Be12Ti [I4/mmm], +2.25% biaxial strain in the (100) plane, other dimensions held
functional: PBE
density of states within about 0.4 eV of the Fermi level: 0.229 states/eV per atom
mean in-plane stress, positive in tension: 7.200 GPa

ScGe2SbS5 [P3m1]
functional: revPBE
remark: doubtful: it includes the strain energy of another functional's geometry
formation energy: -0.60 eV/atom

InGa3TeSe3 [P3m1], +1% biaxial strain in the (0001) plane
functional: MACE-MPA-0+D3(BJ) (machine-learned potential)
energy relative to the unstrained cell: 1.392 meV/atom
mean in-plane stress, positive in tension: 0.808 GPa

ordered CaTe0.75Se0.25 [Pm-3m]
functional: MACE-MPA-0 (machine-learned potential)
bulk modulus: 38 GPa

AuNi3Sn4 [P2/m]
functional: PBEsol
density of states within about 0.2 eV of the Fermi level: 0.501 states/eV per atom

AuCu2Sn [P-6m2]
functional: PBE
remark: doubtful: it includes the strain energy of another functional's geometry
formation energy: 0.08 eV/atom

InSe, 2D sheet
functional: LDA
lattice constant a: 3.970 Å
lattice constant b: 10.98 Å
mean distance to the nearest neighbour: 2.626 Å
height between the outermost atoms: 3.352 Å
shortest distance from Se to its first shell of neighbours: 2.626 Å
longest distance from Se to its first shell of neighbours: 2.671 Å

ordered Mg0.5Zn0.5Cl2 [C2/m], -0.8% biaxial strain in the (100) plane
functional: PBEsol+D3
remark: doubtful
hole mass (harmonic mean over directions): 1.248 m_e

Sb2Te3, 2D sheet
functional: PBE
remark: doubtful
hole mass (harmonic mean over directions): 1.077 m_e

RbNiPbO4 [Pnma]
functional: PBE+U
formation energy: -1.14 eV/atom

thortveitite-type In2Ge2O7, +5.4% shear strain between [100] and [010]
functional: MACE-MPA-0 (machine-learned potential)
energy relative to the unstrained cell: 5.572 meV/atom
shear stress: 2.416 GPa

LaCrGe3 [P6_3/mmc], -3% uniaxial strain along [11-20]
functional: PBEsol
magnetic moment: 0.27 μB/atom
lab value: unstrained LaCrGe3 (hexagonal, P63/mmc): saturation moment per atom 0.24 μB (magnetization)

GeSi2O6 [C222], -3% biaxial strain in the (001) plane
functional: PBE
theoretical smallest direct gap: 4.579 eV

Ti2SC MAX phase
functional: LDA
density of states within about 0.2 eV of the Fermi level: 0.248 states/eV per atom

cubic HfO2 [Fm-3m]
functional: r²SCAN
electron effective mass: 0.85 m_e

CdHgZnTe3 [Imm2], -1.5% biaxial strain in the (001) plane
functional: PBEsol
volume: 31.6 Å³/atom

In4AsSb3 [P-4m2]
functional: PET-MAD-S 1.6 (machine-learned potential)
elastic constant C44: 29.94 GPa
Poisson's ratio (Hill average): 0.292
Vickers hardness (empirical estimate): 3.385 GPa
longitudinal speed of sound in a polycrystal: 3.683 km/s
transverse speed of sound in a polycrystal: 1.997 km/s
elastic Debye temperature: 206.4 K

InGaPSb [R3m], +1.5% biaxial strain in the (0001) plane, other dimensions held
functional: MACE-MPA-0 (machine-learned potential)
remark: without LO-TO splitting
highest zone-center phonon: 309 cm-1

Li7Sn2 [Cmmm], +1% uniaxial strain along [010]
functional: PBEsol
density of states within about 0.4 eV of the Fermi level: 0.167 states/eV per atom
energy relative to the unstrained cell: 0.196 meV/atom
uniaxial stress, positive in tension: 0.597 GPa

2H-SiC [P6_3mc], -2% biaxial strain in the (0001) plane
functional: PET-OMAD-S (machine-learned potential)
energy relative to the unstrained cell: 15.62 meV/atom
mean in-plane stress, positive in tension: -12.43 GPa

cubic perovskite KMnF3 [Pm-3m]
functional: PBE
volume: 15.2 Å³/atom
lab value: volume 14.68 Å³/atom (240 K, diffraction)

Al3PAsSb [P3m1], at 8 GPa
functional: PBE
remark: without LO-TO splitting
highest zone-center phonon: 453 cm-1

VZr4Ti3Si8 [Pm]
functional: LDA
theoretical band gap: 0.00 eV

BAl5P6 [Cm]
functional: PET-OMAD-S (machine-learned potential)
lowest optical phonon at the zone centre (negative if imaginary): 96.82 cm⁻¹